We ran DFT (r2SCAN) on LuCuNiGe2 (space group I-4m2) and found that its E_form is -0.56 eV per atom.
We ran HISS on IrPd (space group I41/amd) and found that its lowest zone-center optical phonon frequency (negative if imaginary) is 139.2 cm⁻¹.
When GaAl5SbAs5 (space group Pmm2) is calculated with DFT (r2SCAN) (remark: doubtful), the hole effective mass (harmonic mean over directions) is 0.275 m_e.
When TaMn2Ga (space group P4/mmm) (biaxial ε_∥ = +3.6%, (001) plane) is calculated with DFT (PBEsol), the near-Fermi-level density of states (DOS, window half-width ≈ 0.2 eV) is 0.709 states/eV per atom, the average Fermi velocity is 2.138 10⁵ m/s, the degree of spin polarisation around E_F is -82.56 %, the maximum site-projected spin moment is 1.175 μB, the magnetocrystalline anisotropy K per atom (K > 0 for an easy axis) is 0.268 meV atom⁻¹ and the magnetocrystalline anisotropy energy density (positive for an easy axis) is 3.194 MJ/m³.
When Ti2TaAl3 (space group Cmmm) is calculated with vdW-DF3-opt2, the calculated band gap is 0.00 eV.
When SnC2N2Se2 (space group P-1) (external pressure of 1 GPa) is calculated with DSH, the calculated band gap is 3.31 eV.
We ran DFT (PBEsol) on GaSc2N3 (space group Cmcm) (+3% biaxial strain in the (100) plane, other dimensions held) and found that its average in-plane stress (σ_xx + σ_yy)/2 (tensile > 0) is 10.38 GPa.
We ran CHGNet 0.3.0 (machine-learned potential) on NaCl-type ThN and found that its v_L (polycrystal) is 4.867 km/s, its speed of sound (shear waves, polycrystal) is 2.180 km/s and its Debye characteristic temperature from elastic data is 283.2 K. In experiments on it, the Debye temperature is 284 K (calorimetric).
When MoRu3Si2 (space group P4/mmm) is calculated with DFT (PBEsol), the near-Fermi-level density of states (DOS, window half-width ≈ 0.2 eV) is 0.419 states/eV per atom, the Voigt–Reuss–Hill shear modulus is 138.9 GPa, the E_VRH is 359.6 GPa, the elastic stiffness c11 is 535.9 GPa, the elastic stiffness c12 is 138.9 GPa and the elastic stiffness c13 is 203.3 GPa.
When Hf2TiCrN4 (space group Imma) (Imma order with 46% unlike pairs) is calculated with DFT (PBEsol), the near-Fermi-level density of states (DOS, window half-width ≈ 0.4 eV) is 0.412 states/eV per atom, the degree of spin polarisation around E_F is -11.48 %, the maximum site-projected spin moment is 1.260 μB and the total-energy difference E − E(ordered Cmmm) is -17.99 meV atom⁻¹.
When KAg3HfTe4 (space group P-43m) is calculated with DFT (PBEsol), the calculated band gap is 1.43 eV.
We ran WC on Pb2FeMoO6 (space group Fm-3m) and found that its net magnetic moment μ is 0.40 Bohr magnetons per atom.
When FeIr2Ga3 (space group P4/mmm) is calculated with DFT (LDA), the E_form is -0.35 eV per atom.
When rocksalt SnSe (space group Fm-3m) (orthorhombic Pmmn starting cell) is calculated with rev-vdW-DF2, the volume is 27.4 Å3/atom. Experiment gives it a volume of 27.27 Å³/atom (diffraction).
When Ir2CoPt (space group P4mm) (90° spin spiral) is calculated with hybrid DFT (HSE06), the near-Fermi-level density of states (DOS, window half-width ≈ 0.4 eV) is 0.603 states/eV per atom and the maximum site-projected spin moment is 2.300 μB.
When Ni3AuSn2 (space group P3m1) is calculated with MACE-MPA-0 (machine-learned potential), the K_0 is 105 GPa.
We ran DFT (r2SCAN) on Nb4Si3 (space group I4/mmm) and found that its density ρ is 6.751 g/cm^3, its ⟨d_NN⟩ is 2.718 Å, its length of lattice vector a is 3.395 Å, its cell length c is 19.46 Å and its average first-shell bond length around the Si site is 2.896 Å.
When NdSb2O4Cl (space group P4/mmm) is calculated with DFT (PBEsol), the volume is 15.7 Å3/atom.
When Co2Mg3 (space group P-3m1) (using the Co2In3 cell parameters) is calculated with DFT (r2SCAN), the net magnetic moment μ is 0.59 Bohr magnetons per atom.
We ran DFT (r2SCAN) on In2AlN2As (space group P3m1) (biaxial ε_∥ = -1%, (0001) plane) (remark: doubtful) and found that its energy relative to the unstrained structure is 2.127 meV atom⁻¹.
When CuAlS2 (space group P42/m) (on the lattice of CuAlSe2) is calculated with PET-OMat-S (machine-learned potential), the Voigt–Reuss–Hill shear modulus is 6.72 GPa, the E_VRH is 13.93 GPa, the elastic stiffness c11 is 10.95 GPa, the elastic stiffness c12 is -3.03 GPa, the elastic stiffness c13 is -2.46 GPa and the elastic stiffness c33 is 54.48 GPa.
When TiAsSe4 (space group P2/m) (using the TiAsS4 cell parameters) is calculated with rVV10, the near-Fermi-level density of states (DOS, window half-width ≈ 0.2 eV) is 0.419 states/eV per atom.
We ran DFT (r2SCAN) on SiO2 (space group Ia-3d) (+0.75% biaxial strain in the (111) plane) and found that its lowest zone-center optical phonon frequency (negative if imaginary) is 21.55 cm⁻¹.
We ran PET-OMAD-S+D3(BJ) (machine-learned potential) on Sc2Bi2Sb2Se9 (space group Cm) and found that its volume is 24.6 Å3/atom.
We ran hybrid DFT (HSE06) on Ga2Al5Sb7 (space group R3m) (biaxial ε_∥ = -1%, (0001) plane) and found that its calculated band gap is 1.42 eV.
We ran rMS-RPBEl on SrBi2O4 (space group C2/m) and found that its calculated band gap is 3.03 eV.
When Sc3BP4 (space group R3m) is calculated with DFT (r2SCAN), the density ρ is 2.542 g/cm^3, the ⟨d_NN⟩ is 2.341 Å, the length of lattice vector a is 3.831 Å, the cell length c is 41.57 Å and the average Sc-site bond length (4 nearest neighbors) is 2.521 Å.
When Au2CuAgIn4Te8 (space group Amm2) (biaxial ε_∥ = +2%, (001) plane) is calculated with N12, the energy relative to the unstrained structure is 3.293 meV atom⁻¹ and the average in-plane stress (σ_xx + σ_yy)/2 (tensile > 0) is 0.854 GPa.
We ran B3PW91 on AlIn3Ge4O14 (space group R-3m) and found that its calculated smallest valence-to-conduction band gap at the same k-point is 3.708 eV.
We ran DFT (r2SCAN) on IrCr2BiO8 (space group Cmmm) (remark: doubtful) and found that its volume is 11.0 Å3/atom.
We ran MACE-MPA-0 (machine-learned potential) on ScPt3Ge (space group P4mm) and found that its volume is 18.7 Å3/atom.
We ran PET-OMat-S (machine-learned potential) on TiRu5Al4 (space group P4/mmm) (remark: without LO-TO splitting) and found that its maximum zone-center phonon frequency (no LO-TO splitting) is 328 cm⁻¹.